LaMn₁₂B₆ (R3̄m, no. 166) / LDA / theoretical band gap: 0.00 eV
Cs₂CeI₄Cl₂ (I4/mmm, no. 139) / r2SCAN / theoretical least direct gap: 0.87 eV
EuTa₄N₅ (P6₃/mmc, no. 194) / r2SCAN / bulk modulus: 293 GPa
CeCuP (P63/mmc) / r2SCAN / volume: 19.2 Å³/atom
Cs3NiO2(O2)2 (P-1) / r2SCAN+U / volume: 23.0 Å³/atom
AgI (R3m, no. 160) / HSE06 / theoretical least direct gap: 2.33 eV; vs measured: AgI (P63mc): band gap 2.8 eV
BaCuZnAs₂ (P4/nmm, no. 129) / r2SCAN / density: 6.27 g/cm³ / energy above competing phases: 24 meV/atom / cohesive energy: 3.34 eV/atom / states at Fermi level: 0.28 per eV per atom
TlAuTe₃ (C2/c, no. 15) / DD-r2SCANH with spin-orbit coupling / theoretical band gap: 0.81 eV
KNi₂P₂ (I4/mmm, no. 139) / PBE / formation energy: -0.52 eV/atom
CuCo₃S₄ (I4̄2m, no. 121), double counting: fixed, kelvin: 600 / PBEsol+DMFT at 600 K with a fixed double counting, paramagnetic / paramagnet's gap by DMFT: 0.0 eV / mass enhancement by DMFT: 3.4 / electronic heat capacity coefficient γ by DMFT, per formula unit: 81.0 mJ/(mol K²) / paramagnet's largest lasting local moment along one axis by DMFT: 1.5 μB / largest instantaneous local moment along one axis by DMFT: 1.97 μB
ThIr₂Al₂ (P4/nmm, no. 129) / r2SCAN / net magnetic moment: 0.00 μB/atom
ZrCo3B2 (P6/mmm) / r2SCAN / volume: 10.2 Å³/atom; vs measured: volume 10.39 Å³/atom (diffraction)
SrHf(BO3)2 (P21/m) / r2SCAN / electronic permittivity by r2SCAN: 3.36
NaBiO2 (Fdd2) / r2SCAN+rVV10 / volume: 15.0 Å³/atom; vs measured: NaBiO2 (C2/c): volume 15.60 Å³/atom (diffraction)
GdCrF₆ (Fm3̄m, no. 225) / r2SCAN+U / net magnetic moment: 0.50 μB/atom
alpha-PbF₂ (Pnma, no. 62) / r2SCANh / formation energy: -2.56 eV/atom; vs measured: formation enthalpy -677 kJ/mol (298.15 K, handbook compilation of thermochemical data)
SrZn2P2 (I4/mmm) / HSE06 / theoretical least direct gap: 1.36 eV; vs measured: SrZn2P2 (P-3m1): smallest direct gap 1.89 eV (powder, diffuse reflectance)
BaMg(CO3)2 (R-3c) / r2SCAN+rVV10 / formation energy: -2.38 eV/atom; vs measured: formation enthalpy -2351 kJ/mol, or -2.437 eV/atom (298.15 K, temperature dependence of the solubility product)
BaB2Se4 (I422) / PBE / volume: 25.3 Å³/atom
K₂CoMnF₆ (Fm3̄m, no. 225) / HSE06 / theoretical least direct gap: 4.84 eV
Zr3N3SF (R-3m) / r2SCAN+rVV10 / barrier to sliding: 51.48 meV/Å² / barrier to sliding, at the harder gap if there are two: 51.48 meV/Å²
MnCuP (Pnma) / r2SCAN+rVV10 / largest atomic moment: 3.77 μB / magnetisation: 0.00 T / size of the spin polarisation at Fermi level: 0.0 % / lead of parallel spins over the best other order: -303 meV per magnetic atom
TaVW₄Ga₂ (P4̄m2, no. 115) / r2SCAN / density: 15.03 g/cm³ / cohesive energy: 6.35 eV/atom / states at Fermi level: 0.32 per eV per atom
Cs2Al2S3Br2 (R32) / PBE / formation energy: -1.37 eV/atom
CeNi₅ (P6/mmm, no. 191) / r2SCAN / net magnetic moment: 0.19 μB/atom
Cs2HgF4 (I4/mmm) / G0W0 from r2SCAN (with r2SCAN's spin-orbit coupling added) / theoretical least direct gap by G0W0 with spin-orbit coupling: 6.39 eV / theoretical excess of the least direct gap over the band gap by G0W0 with spin-orbit coupling: 1.60 eV
MnNbO₄ (I4₁md, no. 109) / r2SCAN / volume: 11.1 Å³/atom
YOBr (P4/nmm) / optB86b-vdW / density: 4.99 g/cm³ / energy above competing phases: -100 meV/atom
Na2CdCl4 (Pbam) / r2SCAN / formation energy: -1.79 eV/atom
hexagonal SmMnO₃ / HSE06 (remark: 4f levels left out) / theoretical band gap: 2.56 eV
KNiSb (Pnma, no. 62) / r2SCAN / volume: 28.3 Å³/atom
Rb₂GdGaSi₄O₁₂ (C2/c, no. 15) / r2SCAN (remark: the magnetic order is undecided) / largest atomic moment: 6.85 μB / magnetisation: 0.00 T / lead of parallel spins over the best other order: 0.0 meV per magnetic atom